With PBEsol, we obtain for tetragonal lead titanium oxide (-1% biaxial strain in the (001) plane) a lowest optical phonon at the zone centre (negative if imaginary) of 97.74 cm⁻¹, a mean electronic relative permittivity of 6.924 and a long-wavelength refractive index (mean over directions) of 2.631. Experimentally, unstrained PbTiO3 (P4mm) has an electronic permittivity of 7 (300 K). Experimentally, unstrained PbTiO3 (tetragonal, P4mm) has a refractive index of 2.75 (at 589 nm). Calculations on B₂NP (R3m) (+0.8% biaxial strain in the (11-20) plane) with PET-MAD-S 1.6 (machine-learned potential) yield a lowest optical phonon at the zone centre (negative if imaginary) of 309.6 cm⁻¹. Calculations on a 2D sheet of tantalum tungsten molybdenum sulfide (TaWMoS₆) (-1.2% biaxial strain in its plane) with PBEsol yield a lowest optical phonon at the zone centre (negative if imaginary) of 93.40 cm⁻¹. Calculations on tin silicide (SnSi₅) (I-4m2) with PET-OMat-S (machine-learned potential) yield a lowest optical phonon at the zone centre (negative if imaginary) of 86.86 cm⁻¹. With PET-OMat-S (machine-learned potential), we obtain for rhombohedral germanium(II) telluride a lowest optical phonon at the zone centre (negative if imaginary) of 97.46 cm⁻¹. Calculations on magnesium zinc oxide (Mg₃ZnO₄) (Pm-3m) with PET-OMat-S (machine-learned potential) yield a lowest optical phonon at the zone centre (negative if imaginary) of 179.0 cm⁻¹. With SevenNet-l3i5 (machine-learned potential), we obtain for cesium tantalum niobium oxide (Cs₂TaNbO₆) (Pmm2) a lowest optical phonon at the zone centre (negative if imaginary) of 50.11 cm⁻¹. Calculations on tungsten niobium silicide (WNbSi₂) (Immm) with PET-OMat-S (machine-learned potential) yield a lowest optical phonon at the zone centre (negative if imaginary) of -139.9 cm⁻¹. With MACE-MPA-0 (machine-learned potential), we obtain for iridium cobalt palladium silicide (Ir₂CoPdSi₈) (R-3m) a lowest optical phonon at the zone centre (negative if imaginary) of 41.84 cm⁻¹. With PET-OMat-S (machine-learned potential), we obtain for c-boron monophosphide (+1.5% biaxial strain in the (001) plane) a lowest optical phonon at the zone centre (negative if imaginary) of 781.3 cm⁻¹. Calculations on CuIn5O8 (F-43m) with MACE-MPA-0 (machine-learned potential) yield a lowest optical phonon at the zone centre (negative if imaginary) of 58.03 cm⁻¹. Calculations on strontium disilicide (P4₁32) with r2SCAN yield a lowest optical phonon at the zone centre (negative if imaginary) of 66.49 cm⁻¹. With EAM (force field), we obtain for the Ti-Al-Cu compound Ti₂AlCu (P4mm) a lowest optical phonon at the zone centre (negative if imaginary) of 123.5 cm⁻¹. Calculations on Zn2BiBr (P3m1) with PBE+D3(BJ) yield a lowest optical phonon at the zone centre (negative if imaginary) of 15.79 cm⁻¹. Calculations on HfO2 (P42/nmc) (+2% uniaxial strain along [001]) with PBEsol yield a lowest optical phonon at the zone centre (negative if imaginary) of 79.16 cm⁻¹. Calculations on scandium bismuth ruthenium oxide (ScBiRu₂O₆) (P4/mmm) with PET-OMat-S (machine-learned potential) yield a lowest optical phonon at the zone centre (negative if imaginary) of -245.4 cm⁻¹. Calculations on cesium silver magnesium selenide (CsAgMgSe₂) (P-4m2) with LDA yield a lowest optical phonon at the zone centre (negative if imaginary) of -64.07 cm⁻¹. With PBE, we obtain for molybdenum tungsten oxide (MoWO₆) (P4/mmm) (+0.5% biaxial strain in the (001) plane) a lowest optical phonon at the zone centre (negative if imaginary) of -407.9 cm⁻¹. With LDA, we obtain for GeSiO₄ (I4₁md) a lowest optical phonon at the zone centre (negative if imaginary) of 188.7 cm⁻¹, a mean electronic relative permittivity of 3.800, a long-wavelength refractive index (mean over directions) of 1.949 and a birefringence (extraordinary less ordinary index) of 0.070. With PBE, we obtain for platinum nickel silicide (PtNiSi) (F-43m) a lowest optical phonon at the zone centre (negative if imaginary) of 174.5 cm⁻¹. Calculations on ZrPtSi (Pnma) (-3% biaxial strain in the (001) plane) with MACE-MPA-0 (machine-learned potential) yield a lowest optical phonon at the zone centre (negative if imaginary) of 88.80 cm⁻¹. With PBE+D3(BJ), we obtain for Al₃SbAs₂ (I-4m2) a lowest optical phonon at the zone centre (negative if imaginary) of 67.65 cm⁻¹. With PBEsol, we obtain for ScTlSe2 (R-3m) a lowest optical phonon at the zone centre (negative if imaginary) of 48.37 cm⁻¹. Calculations on CuPt-ordered Ga2PAs (R3m) with PET-OMAD-S+D3(BJ) (machine-learned potential) yield a lowest optical phonon at the zone centre (negative if imaginary) of 59.14 cm⁻¹. With PBEsol, we obtain for CsO3Cl (Pnma) a lowest optical phonon at the zone centre (negative if imaginary) of 23.54 cm⁻¹, a mean electronic relative permittivity of 2.317 and a long-wavelength refractive index (mean over directions) of 1.522. Experimentally, CsO3Cl (R3m) has a refractive index of 1.587 (powder, at 589 nm, in the basal plane, grain immersion in white light). Calculations on LiGaS2 (P3m1) with PET-MAD-S 1.6 (machine-learned potential) yield a lowest optical phonon at the zone centre (negative if imaginary) of 79.26 cm⁻¹. With PBE, we obtain for t-zirconium oxide a lowest optical phonon at the zone centre (negative if imaginary) of 73.17 cm⁻¹, a mean electronic relative permittivity of 5.486, a long-wavelength refractive index (mean over directions) of 2.342 and a birefringence (extraordinary less ordinary index) of -0.158. In the lab, ZrO2 (P42/nmc) shows an electronic permittivity of 4.9 (tetragonal, orientation average). In the lab, ZrO2 (baddeleyite, P21/c) shows a size of the birefringence of 0.07 (greatest minus least index). In the lab, ZrO2 (tetragonal, P42/nmc) shows a refractive index of 2.05 (film, visible region, approximate). With MACE-MPA-0 (machine-learned potential), we obtain for strontium scandium niobium selenide (Sr₄ScNbSe₈) (C2/m) a lowest optical phonon at the zone centre (negative if imaginary) of -73.42 cm⁻¹. With PET-OMat-S (machine-learned potential), we obtain for NiZnPb2 (P-3m1) a lowest optical phonon at the zone centre (negative if imaginary) of 78.56 cm⁻¹. Calculations on cobalt zirconium tungsten oxide (Co₂ZrWO₈) (Amm2) with PET-OMat-S (machine-learned potential) (remark: not the ground state) yield a lowest optical phonon at the zone centre (negative if imaginary) of 75.52 cm⁻¹. With rigid-ion Morse (force field), we obtain for SiO2 (P6222) a lowest optical phonon at the zone centre (negative if imaginary) of -76.64 cm⁻¹. Calculations on the Co-In-Ni compound CoIn₂Ni (P4/mmm) with MACE-MPA-0 (machine-learned potential) yield a lowest optical phonon at the zone centre (negative if imaginary) of 79.18 cm⁻¹.